Simulation summary

In3P2As in Pmm2, -1% biaxial strain in the (001) plane by PET-OMat-S+D3(BJ) (machine-learned potential) -> strain energy per atom 1.292 meV atom⁻¹, half-trace of the in-plane stress tensor (compression negative) -0.790 GPa
triclinic Sn₃Si₂GeO₁₂ in #1 by DFT (PBE) (remark: doubtful) -> hole effective mass (harmonic mean over directions) 7.369 m₀
monoclinic ordered W₀.₆₂₅Mo₀.₃₇₅ in #3 by DFT (PBE) -> DOS within ~0.2 eV of E_F 0.507 states/eV per atom
cubic hafnium(III) nitride (HfN) in #225, cell parameters taken from TiN by PET-MAD-S 1.6 (machine-learned potential) (remark: without LO-TO splitting) -> highest-frequency Γ mode without LO–TO splitting 676 1/cm
Mn3Co3In2 in P-4m2 by PET-OMat-S (machine-learned potential) -> formation energy from the elements 0.16 eV/atom
2H-WSSe, (0001)-plane biaxial strain: +1% by PET-OMAD-S+D3(BJ) (machine-learned potential) -> strain energy per atom 3.194 meV atom⁻¹, half-trace of the in-plane stress tensor (compression negative) 2.863 GPa
monoclinic PtSn₂Nb₂S₁₀ in #8 by PBE0@PBE (remark: doubtful: the step to a band edge, which was taken from another method's bands, may not hold here) -> calculated E_g 0.85 eV
tetragonal RuNiCuAl₃ in #99 by DFT (PBEsol) -> DOS within ~0.2 eV of E_F 0.379 states/eV per atom
rock salt silver monobromide in #225, under 2 GPa pressure by PBE0 -> calculated min. direct gap 4.428 eV [lab value: AgBr (phase not stated) at ambient pressure: smallest direct gap = 4.44 eV (4.2 K, exciton peak plus binding energy, optical absorption)]
LaLuAl2O6 in P-3m1 by SevenNet-0 (machine-learned potential) -> formation energy from the elements -3.21 eV/atom
ZnO in F-43m by SevenNet-l3i5 (machine-learned potential) -> Voigt–Reuss–Hill shear modulus 39.08 GPa, Young's modulus (Voigt–Reuss–Hill average) 107.0 GPa, single-crystal elastic constant C11 161.0 GPa, single-crystal elastic constant C12 123.3 GPa, single-crystal elastic constant C44 63.38 GPa [lab value: ZnO (P63mc): Young's modulus = 120 GPa (303 K); ZnO (wurtzite, P63mc): shear modulus = 45 GPa]
c-boron monophosphide by DFT (PBE) -> total (electronic + ionic) dielectric constant 9.3 [lab value: static permittivity = 11 (zincblende, 300 K)]
chalcopyrite CuInSe2 in I-42d, +2% uniaxial strain along [001] by hybrid DFT (HSE06) -> calculated E_g 0.60 eV [lab value: unstrained CuInSe2 (chalcopyrite, I-42d): band gap = 1.04 eV (single crystal, 300 K, spectroscopic ellipsometry)]
hexagonal Ta₃Pt₃Ge₂Si in #174 by MACE-MPA-0 (machine-learned potential) -> Voigt–Reuss–Hill shear modulus 57.56 GPa, Young's modulus (Voigt–Reuss–Hill average) 159.1 GPa, single-crystal elastic constant C11 275.4 GPa, single-crystal elastic constant C12 184.3 GPa, single-crystal elastic constant C13 207.2 GPa, single-crystal elastic constant C33 269.2 GPa
monoclinic Au₂PbS₃ in #9 by PET-OMat-S (machine-learned potential) (remark: doubtful) -> mean atomic volume 35.4 Å3/atom
tetragonal Ba₂ZrTe₄ in #139, (001)-plane biaxial strain: -1.6% by DFT (PBEsol) -> calculated E_g 0.00 eV